First-principles data

With PET-OMAD-S (machine-learned potential), we obtain for AuRhSe$_2$ (No. 166) an incompressibility of 88 GPa.
With OFR2, we obtain for L10 NiPd a density of states within about 0.2 eV of the Fermi energy of 1.437 states/eV per atom, an average band velocity magnitude at E$_F$ of 2.955 10⁵ m/s, a spin polarization ratio near the Fermi energy of -76.29 % and a maximum spin magnetic moment on a single atom of 0.822 μB.
With r2SCAN+SOC, we obtain for GeTe$_2$ (No. 140) (remark: doubtful) a density of states within about 0.4 eV of the Fermi energy of 0.247 states/eV per atom.
Calculations on ZnHgS$_2$ (No. 156) with DFT (PBEsol) yield an atomic volume of 22 Å³ per atom.
Calculations on SrPbHf2O6 (Imm2) (-1% uniaxial strain along [001]) with DFT (PBEsol) yield a ΔE vs. the undeformed cell of 0.980 meV atom⁻¹ and a uniaxial stress (tension positive) of -2.298 GPa.
With r2SCAN meta-GGA, we obtain for Cd$_2$MgSTe$_2$ (No. 44) a computed E$_g$^dir of 1.413 eV.
With PET-OMat-S (machine-learned potential), we obtain for BaSiN$_2$ (No. 122) (+0.8% biaxial strain in the (110) plane) a ΔE vs. the undeformed cell of 0.818 meV atom⁻¹ and an average of the two in-plane principal stresses (tension taken as positive) of 1.129 GPa.
With PET-OMAD-S (machine-learned potential), we obtain for cubic SrF$_2$ an aggregate compressional wave velocity V$_P$ of 5.267 km s⁻¹, a polycrystalline shear wave velocity of 2.848 km s⁻¹ and a Debye characteristic temperature from elastic data of 376.3 K. As measured, SrF2 (Fm-3m) has a longitudinal speed of sound of 5.208 km/s (fluorite, 300 K, Hill average of single-crystal constants, ultrasonic pulse), a transverse speed of sound of 2.92 km/s (fluorite) and a Debye temperature of 380 K (from elastic constants, ultrasonic elastic constants at low temperature).